Simulation summary

With AM05, we obtain for Ta₂Sb in P6₃/mmc a calculated VBM–CBM gap of 0.0 eV. With PBE+rVV10L, we obtain for GeSSe in P3m1 (in the unit cell of SnSSe) a calculated VBM–CBM gap of 0.0 eV. With PW91, we obtain for PbB2GeO6 in R-3 a calculated VBM–CBM gap of 3.7 eV. Calculations on Zr₂CrB₂ in P4/mbm (+3% isotropic strain within the (001) plane) with PBEsol (remark: not the ground state) yield a calculated VBM–CBM gap of 0.0 eV. Calculations on scheelite-type calcium molybdenum oxide in I4₁/a (-0.5% isotropic strain within the (001) plane) with HSE06@PBE yield a calculated VBM–CBM gap of 5.3 eV. Experiment gives unstrained CaMoO4 (tetragonal scheelite, I41/a) a band gap of 3.79 eV (powder, UV-vis diffuse reflectance). Calculations on Sc₂GaAlN₄ in Cm (-4.5% isotropic strain within the (001) plane) with LDA yield a calculated VBM–CBM gap of 1.2 eV. Calculations on Sn₃S₂Se₄ in P3̄m1 (P3̄m1 ordering, 17% unlike pairs) with HSE06 yield a calculated VBM–CBM gap of 1.4 eV. Calculations on ordered Ge₀.₅Si₀.₅O₂ in C2 (+4.5% strain along [001], no Poisson relaxation) with r²SCAN yield a calculated VBM–CBM gap of 4.9 eV. Calculations on CuInBr₄ in C2/m with PBE yield a calculated VBM–CBM gap of 0.4 eV. With GW (G₀W₀@PBE), we obtain for wurtzite cadmium(II) sulfide a calculated VBM–CBM gap of 1.9 eV. Measurements on CdS (P63mc) find a band gap of 2.42 eV (bulk). With r²SCAN, we obtain for Ge3SeTe2 in C2/m a calculated VBM–CBM gap of 0.2 eV. Calculations on 2H β-gallium(II) selenide (+1.6% isotropic strain within the (0001) plane) with HSE06@PBE yield a calculated VBM–CBM gap of 1.2 eV. When unstrained GaSe (P63/mmc) is measured, the band gap is 2.0 eV.